DFT results

According to GGA-PBE, ordered Sn0.25Si0.75O2 in Immm, #71 ((010) in-plane biaxial strain of +1.5%) has a volume of 9.4 Å³/atom.
Experiment gives unstrained WIn6O12 (R-3) a volume of 12.19 Å³/atom (diffraction). According to GGA-PBEsol, WIn6O12 in R-3, #148 ((0001) in-plane biaxial strain of -1.5%) has a volume of 12.1 Å³/atom.
Experimentally, Mo (Im-3m) has a volume of 15.57 Å³/atom (diffraction). According to rSCAN, body-centered cubic Mo has a volume of 15.6 Å³/atom.
According to r²SCAN, NiPd2RuGe2 in P-4m2, #115 ((001) in-plane biaxial strain of +0.5%) has a volume of 14.5 Å³/atom.
At the GGA-PBE level, In2GeHfO7 in Cm, #8 ((001) in-plane biaxial strain of +1.5%) shows a volume of 15.0 Å³/atom.
According to GGA-PBEsol, Zn3Cd3S5Se in P3m1, #156 has a volume of 22.4 Å³/atom.
At the GGA-PBE level, ordered CdS0.25Se0.25Te0.5 in C2/m, #12 shows a volume of 25.8 Å³/atom.
Measurements on Rb (Im-3m) find a volume of 88.23 Å³/atom (77 K, diffraction). At the r²SCAN level, body-centered cubic Rb shows a volume of 94.9 Å³/atom.
At the GGA-PBE level, Sn2LaKO6 in P4/mmm, #123 ((110) in-plane biaxial strain of +1%) shows a volume of 14.0 Å³/atom.
According to GFN1-xTB (tight binding), ZnCo3Si5 in P3m1, #156 ((0001) in-plane biaxial strain of +2.4%) has a volume of 14.3 Å³/atom.
Experimentally, Ta (P-421m) has a volume of 18.41 Å³/atom (diffraction). At the EAM (force field) level, hcp Ta in P63/mmc (remark: doubtful: it relaxed to a cell whose proportions differ from the given one's by over 8%) shows a volume of 17.7 Å³/atom.
Measurements on Ce2O2Te (I4/mmm) find a volume of 21.57 Å³/atom (diffraction). At the GGA-PBE level, Ce2O2Te in I4/mmm, #139 shows a volume of 21.1 Å³/atom.
At the r²SCAN level, MoTiN2 in P63/mmc, #194 shows a volume of 9.8 Å³/atom.
According to GGA-PBE, NiFe3As8 in P2/m, #10 has a volume of 15.6 Å³/atom.
According to rev-vdW-DF2, FeInPI in P4mm, #99 has a volume of 24.9 Å³/atom.
At the PBE+U level, Gd3Os2Ge3 in Cmcm shows a volume of 20.9 Å³/atom.